Formula  Space group  Case  Functional  Remark  Result  experiment
NiAs-type cobalt(II) sulfide  -  -  r²SCAN  -  atomic volume 12.3 Å³ per atom  volume = 12.66 Å³/atom (diffraction)
Zn₈S₄Se₃Te  P3m1  neutral vacancy on the Se sublattice (V_Se) (site 2 of 3), 48-atom simulation cell, with respect to the elemental phases  r²SCAN  -  defect formation enthalpy ΔHf 3.88 eV  -
lanthanum iridium germanide LaIr₄Ge₆  I4̄2m  (001) slab, 13.4 Å thick film  r2SCAN+SOC  -  electron work function 4.87 eV  -
YVO4  I41/amd  Ta substituting for Y, 1 in 6  GGA-PBEsol  doubtful  total spin moment ms of the cell 1.185 μB; maximum site-projected spin moment 0.269 μB  -
calcium magnesium titanium oxide CaMgTi₂O₆  R3  Mg-site Ag (Ag_Mg), 1/4 substitution  PET-OMat-S (machine-learned potential)  -  substitutional energy 5.77 eV  -
nickel silicide Ni₅Si  P6̄2m  (101̄0) slab, 3.7 Å thick film  r2SCAN+rVV10  -  magnetization M 0.43 Bohr magnetons per atom  -
monoclinic lithium hexafluorovanadate(III)  -  neutral vanadium-on-Li antisite (site 5 of 5), 60-site supercell  GGA-PBEsol  -  total spin moment ms of the cell 16 μB; maximum site-projected spin moment 2.047 μB  -
Al₅PAsSb₃(010) surface  Imm2  8.4 Å thick film  HSE06  -  electron affinity (EA) 4.04 eV  -
Mo2SSeTe2  -  neutral Te vacancy (site 2 of 2) in a sheet, 36-atom cell  HSE06  -  calculated largest energy gap near the Fermi level 1.431 eV; calculated occupied-unoccupied gap 1.431 eV  -
CoNiGeSi  Pmm2  (110) surface, 6.7 Å film  GGA-PBEsol  -  average distance from each atom to its closest neighbor 2.322 Å; slab thickness d between the centres of the outermost atoms 4.671 Å; shortest interatomic contact 2.282 Å  -
hafnium zirconium nitride Hf₅Zr₂N₂  C2/m  N-site B (B_N), 1/8 substitution  HSE06  doubtful: it includes the strain energy of another functional's geometry  substitutional energy 2.72 eV  -
intermetallic TiRh₅Zn₂(100) surface  I4/mmm  9.8 Å thick film  HSE06  -  electron work function 4.81 eV  -
calcium yttrium oxide CaY₂O₄  Cmcm  -  MACE-MPA-0 (machine-learned potential)  -  formation energy per atom -3.46 eV atom⁻¹  -
cesium lithium chloride CsLiCl₂  P4/nmm  (100) slab, 12.1 Å thick film  HISS  -  calculated Eg (direct) 6.637 eV  -
magnesium manganese telluride MgMn₂Te₄  I4₁/amd  neutral vacancy on the Mg sublattice (V_Mg), 28-site supercell  r²SCAN  -  avg. 1NN radial relaxation around the defect (+ outward, − inward) -0.031 Å; maximum change in position of a host atom 0.060 Å  -
wolframite-type gallium niobate(010) surface  -  5.6 Å thick film  HSE06  -  average distance from each atom to its closest neighbor 1.850 Å; slab thickness d between the centres of the outermost atoms 4.334 Å; shortest interatomic contact 1.839 Å  -
CsRbIn₂As₂O  Cm  -  r²SCAN  -  arithmetic mean of the Voigt and Reuss shear moduli 17.43 GPa; Young's modulus E in the Hill approximation 43.15 GPa; formation energy referenced to the C2/m phases of Cs₂In₂As₂O and Rb₂In₂As₂O 2.821 meV/atom; polycrystalline Poisson's ratio ν (Hill average) 0.238; aggregate compressional wave velocity VP 3.184 km s⁻¹; isotropic aggregate VS 1.867 km s⁻¹  -
intermetallic MnFe₃Co  Imm2  -  PBEsol+DMFT  -  max. long-lived d moment (PM state) 0.807 μB; largest equal-time local magnetic moment of any d shell 2.211 μB; quasiparticle mass enhancement 1/Z 1.958  -
lithium chloride LiCl₂  P1̄  (100) slab, 7.0 Å thick film  HISS  -  calculated bandgap 5.22 eV  -
CaCu8Zn4  C2/m  In substituting for Zn, 1 in 8  HSE12  -  D(E) averaged from about 0.4 eV below to about 0.4 eV above EF 0.270 states/eV per atom  -
titanium monosilicide  Cmcm  neutral O in an interstitial position (Oᵢ), 24-atom cell, Ti-rich growth conditions  r²SCAN  -  defect formation enthalpy ΔHf -1.45 eV  -
cadmium magnesium sulfide Cd₂MgS₃  Cc  -  PET-OMat-S (machine-learned potential)  -  formation energy per atom -0.90 eV atom⁻¹  -
RhPoBr  -  neutral vacancy on the Po sublattice (V_Po) in a sheet, 36-site supercell  TM  -  calculated largest energy gap near the Fermi level 0.846 eV; calculated occupied-unoccupied gap 0.846 eV  -
Si2Te  Cmcm  sheet, 1 layer  HSE06  doubtful  electron affinity (EA) 4.11 eV  -